{"compound": "TaMo2C3", "space_group": "P-6m2", "method": "DFT (PBE)", "lattice constant a [Å]": 2.958, "lattice constant c [Å]": 17.08, "density [g/cm³]": 10.49, "mean distance to the nearest neighbour [Å]": 2.204}
{"compound": "GeIn3SbSe7", "space_group": "P3m1", "system": "(0001) in-plane biaxial strain of -2.25%", "method": "rVV10", "lattice constant a [Å]": 3.985, "lattice constant c [Å]": 22.58, "density [g/cm³]": 5.839, "mean distance to the nearest neighbour [Å]": 2.770, "shortest distance from Ge to its first shell of neighbours [Å]": 2.832, "longest distance from Ge to its first shell of neighbours [Å]": 2.850}
{"compound": "HfZrGe2O8", "space_group": "I-4", "system": "(001) in-plane biaxial strain of +0.75%", "method": "DFT (PBEsol)", "lattice constant a [Å]": 4.896, "lattice constant c [Å]": 10.44, "density [g/cm³]": 7.205, "mean distance to the nearest neighbour [Å]": 1.846, "shortest distance from Hf to its first shell of neighbours [Å]": 2.139, "longest distance from Hf to its first shell of neighbours [Å]": 2.242}
{"compound": "Li4CoO3", "space_group": "Cc", "method": "PBE+U", "lattice constant a [Å]": 9.962, "lattice constant b [Å]": 5.071, "lattice constant c [Å]": 6.892, "β of the conventional cell [°]": 111.5}
{"compound": "InAlBi2", "space_group": "R-3m", "system": "+3% uniaxial strain along [0001]", "method": "DFT (PBE)", "lattice constant a [Å]": 4.204, "lattice constant c [Å]": 22.96, "density [g/cm³]": 7.933, "mean distance to the nearest neighbour [Å]": 3.024, "shortest distance from Al to its first shell of neighbours [Å]": 2.951, "longest distance from Al to its first shell of neighbours [Å]": 2.951}
{"compound": "ZrTa3C4", "space_group": "C2/m", "system": "(001) in-plane biaxial strain of -0.5%", "method": "DFT (r2SCAN)", "lattice constant a [Å]": 10.05, "lattice constant b [Å]": 4.503, "lattice constant c [Å]": 9.057, "density [g/cm³]": 12.35, "mean distance to the nearest neighbour [Å]": 2.232, "shortest distance from C to its first shell of neighbours [Å]": 2.211}
{"compound": "SnGeO4", "space_group": "P-421m", "method": "DFT (PBEsol)", "lattice constant a [Å]": 4.599, "lattice constant c [Å]": 6.117, "density [g/cm³]": 6.556, "mean distance to the nearest neighbour [Å]": 1.927, "shortest distance from Ge to its first shell of neighbours [Å]": 1.903, "longest distance from Ge to its first shell of neighbours [Å]": 1.949}
{"compound": "PbZrO3 (lead zirconium oxide)", "space_group": "Amm2", "system": "(010) in-plane biaxial strain of +0.8%", "method": "DFT (r2SCAN)", "lattice constant a [Å]": 4.171, "lattice constant b [Å]": 5.860, "lattice constant c [Å]": 6.071, "density [g/cm³]": 7.755, "mean distance to the nearest neighbour [Å]": 2.105, "shortest distance from Zr to its first shell of neighbours [Å]": 2.020, "experimental value": "PbZrO3 (Amm2): a = 4.134, b = 5.89, c = 5.897 Å (diffraction, on the paper's own axes); unstrained PbZrO3 (Pbam): density 8.3 g/cm³"}
{"compound": "Ag9InSnSb", "space_group": "P4mm", "system": "+1.6% uniaxial strain along [110]", "method": "DFT (PBE)", "lattice constant a [Å]": 4.261, "lattice constant c [Å]": 12.91, "density [g/cm³]": 9.401, "mean distance to the nearest neighbour [Å]": 2.981, "shortest distance from Ag to its first shell of neighbours [Å]": 2.981, "longest distance from Ag to its first shell of neighbours [Å]": 3.069}
{"compound": "AlInN2", "space_group": "P4/mmm", "system": "under 3 GPa pressure", "method": "DFT (PBE)", "lattice constant a [Å]": 3.133, "lattice constant c [Å]": 4.427, "density [g/cm³]": 6.490, "mean distance to the nearest neighbour [Å]": 2.214, "mean distance from the Al site to its 6 nearest neighbours [Å]": 2.215}
{"compound": "Ba2ZrPbO6", "space_group": "Fm-3m", "system": "(111) in-plane biaxial strain of -2%", "method": "DFT (PBEsol)", "lattice constant a [Å]": 8.385, "density [g/cm³]": 7.545, "mean distance to the nearest neighbour [Å]": 2.239, "shortest distance from Ba to its first shell of neighbours [Å]": 2.928, "longest distance from Ba to its first shell of neighbours [Å]": 3.013, "strain normal to the (111) plane [%]": 1.700}
{"compound": "Cu2InGaO4", "space_group": "P-6m2", "system": "[0001] axis strained uniaxially by +1.5%", "method": "DFT (PBE)", "lattice constant a [Å]": 3.169, "lattice constant c [Å]": 23.64, "density [g/cm³]": 6.068, "mean distance to the nearest neighbour [Å]": 1.938, "shortest distance from O to its first shell of neighbours [Å]": 1.873, "longest distance from O to its first shell of neighbours [Å]": 2.077}
{"compound": "Hf3TiO8", "space_group": "Immm", "method": "DFT (PBEsol)", "lattice constant a [Å]": 6.276, "lattice constant b [Å]": 6.727, "lattice constant c [Å]": 6.730, "density [g/cm³]": 8.314, "mean distance to the nearest neighbour [Å]": 2.008}
{"compound": "CdZnSe2", "space_group": "Cm", "system": "(001) in-plane biaxial strain of -0.8%", "method": "DFT (PBEsol)", "lattice constant a [Å]": 15.18, "lattice constant b [Å]": 4.095, "lattice constant c [Å]": 7.229, "density [g/cm³]": 5.571, "mean distance to the nearest neighbour [Å]": 2.488, "shortest distance from Se to its first shell of neighbours [Å]": 2.430}
{"compound": "NaV4Cr3O12", "space_group": "P1", "method": "PBE+U", "lattice constant a [Å]": 6.380, "lattice constant b [Å]": 6.467, "lattice constant c [Å]": 6.532}
{"compound": "WSe2 (tungsten(IV) selenide)", "system": "free-standing 2D crystal", "method": "DFT (PBEsol)", "lattice constant a [Å]": 3.270, "mean distance to the nearest neighbour [Å]": 2.523, "height between the outermost atoms [Å]": 3.349}
{"compound": "In2AlGaAs4", "space_group": "P3m1", "system": "under 3 GPa pressure", "method": "DFT (PBEsol)", "lattice constant a [Å]": 4.085, "lattice constant c [Å]": 13.49, "density [g/cm³]": 5.335, "mean distance to the nearest neighbour [Å]": 2.471, "shortest distance from As to its first shell of neighbours [Å]": 2.426, "longest distance from As to its first shell of neighbours [Å]": 2.594}
{"compound": "Er3Hf6Mo4Ni", "space_group": "P63/mmc", "method": "DFT (PBE)", "lattice constant a [Å]": 9.010, "lattice constant c [Å]": 8.308}
{"compound": "BaMnF5", "space_group": "P212121", "method": "PBE+U", "lattice constant a [Å]": 5.396, "lattice constant b [Å]": 5.789, "lattice constant c [Å]": 14.23, "experimental value": "a = 4.881, b = 5.811, c = 14.115 Å (diffraction, on the paper's own axes)"}
{"compound": "FeNiB", "space_group": "Fmmm", "system": "(100) in-plane biaxial strain of -1.5%", "method": "DFT (PBEsol)", "lattice constant a [Å]": 4.210, "lattice constant b [Å]": 6.864, "lattice constant c [Å]": 7.017, "density [g/cm³]": 8.211, "mean distance to the nearest neighbour [Å]": 2.102, "shortest distance from Ni to its first shell of neighbours [Å]": 2.092}
{"compound": "Cd3ZnS4", "space_group": "P3m1", "method": "DFT-LDA", "lattice constant a [Å]": 3.970, "lattice constant c [Å]": 13.12, "density [g/cm³]": 4.923, "mean distance to the nearest neighbour [Å]": 2.413, "shortest distance from S to its first shell of neighbours [Å]": 2.290, "longest distance from S to its first shell of neighbours [Å]": 2.487}
{"compound": "Mn2BO4", "space_group": "P21/c", "method": "PBE+U", "lattice constant a [Å]": 3.318, "lattice constant b [Å]": 9.635, "lattice constant c [Å]": 9.945, "β of the conventional cell [°]": 108.8, "experimental value": "a = 3.248 Å (single crystal, 296 K, single-crystal X-ray diffraction, on the paper's own axes)"}
{"compound": "PdAgAl4", "space_group": "R-3m", "system": "under 7.5 GPa pressure", "method": "DFT (PBE)", "lattice constant a [Å]": 4.155, "lattice constant c [Å]": 20.52, "density [g/cm³]": 5.232, "mean distance to the nearest neighbour [Å]": 2.517, "mean distance from the Ag site to its 8 nearest neighbours [Å]": 2.585}
{"compound": "WVS3Se", "space_group": "P3m1", "method": "PBE+D3(BJ)", "lattice constant a [Å]": 3.177, "lattice constant c [Å]": 12.10, "density [g/cm³]": 6.434, "mean distance to the nearest neighbour [Å]": 2.393, "shortest distance from S to its first shell of neighbours [Å]": 2.323, "longest distance from S to its first shell of neighbours [Å]": 2.413}